[HSE06] scheelite ZrGeO₄: cell volume per atom = 10.4 Å³/atom; vs observed: volume 10.41 Å³/atom (diffraction)
[r²SCAN] Al₃TiN₄ (P4̄3m): cell volume per atom = 11.0 Å³/atom
[r²SCAN] NdHfAl2 (P-3m1): cell volume per atom = 21.9 Å³/atom
[r²SCAN] Ca₃TiOS₄ (C2/m): cell volume per atom = 20.3 Å³/atom
[r²SCAN] CaY2HfSe6 (C2/m): cell volume per atom = 28.6 Å³/atom
[r²SCAN] FePd₂ (I4/mmm): cell volume per atom = 14.2 Å³/atom
[r²SCAN] Sb₂SiSe₇ (P2₁): cell volume per atom = 31.1 Å³/atom
[r²SCAN+rVV10] AcRhS3 (Pnma): cell volume per atom = 20.5 Å³/atom
[r²SCAN+U+rVV10] Cr₂Ge₃O₁₀ (Cm): cell volume per atom = 9.3 Å³/atom
[r²SCAN] Ba₂HfReN₅ (I4/mmm): cell volume per atom = 16.7 Å³/atom
[r²SCAN+rVV10] CoSi2Bi (P21/c): cell volume per atom = 17.9 Å³/atom
[r²SCAN] BaNi2As2 (C2/m), no spin: cell volume per atom = 20.1 Å³/atom
[r²SCAN+rVV10] NaScGeS₄ (C2/m): cell volume per atom = 23.3 Å³/atom
[r²SCAN] NbBe₁₂ (Cmcm): cell volume per atom = 8.7 Å³/atom
[r²SCAN] SrY3HfN5 (Immm): cell volume per atom = 14.5 Å³/atom
[r²SCAN] Y₄B (P2₁/m): cell volume per atom = 27.7 Å³/atom